{"formula": "GdCOB", "sg": "Cm", "xc": "PBE0", "high-frequency dielectric constant": 2.90}
{"formula": "phenacite-type lithium molybdate", "xc": "DFT (LDA)", "high-frequency dielectric constant": 3.03}
{"formula": "LiIO3", "sg": "P63", "observed": "electronic permittivity 3.06 (along c, measured optical dielectric tensor)", "xc": "revPBE+D3", "high-frequency dielectric constant": 3.94}
{"formula": "B2 cesium chloride", "observed": "electronic permittivity 2.6", "xc": "DFT-PBEsol", "high-frequency dielectric constant": 2.98}
{"formula": "calcium metaniobate", "sg": "Pbcn", "xc": "r2SCAN0", "high-frequency dielectric constant": 3.93}
{"formula": "rock salt cobalt(II) oxide", "sg": "Fm-3m", "observed": "electronic permittivity 5.3 (experimental column of Table I)", "xc": "HSEsol", "high-frequency dielectric constant": 5.09}
{"formula": "rock salt sodium fluoride", "observed": "electronic permittivity 1.74", "xc": "DFT (LDA)", "high-frequency dielectric constant": 1.93}
{"formula": "3C-SiC", "sg": "F-43m", "observed": "electronic permittivity 6.52 (3C)", "xc": "PBE+D3", "high-frequency dielectric constant": 6.94}
{"formula": "zirconium triselenide", "sg": "P21/m", "xc": "revPBE", "high-frequency dielectric constant": 7.02}
{"formula": "lithium triniobate", "sg": "P21/c", "xc": "r2SCAN0", "high-frequency dielectric constant": 4.55}
{"formula": "scheelite-type potassium periodate", "xc": "PBE0", "high-frequency dielectric constant": 2.45}
{"formula": "thallium titanyl phosphate", "sg": "Pna21", "xc": "PBE0", "high-frequency dielectric constant": 3.84}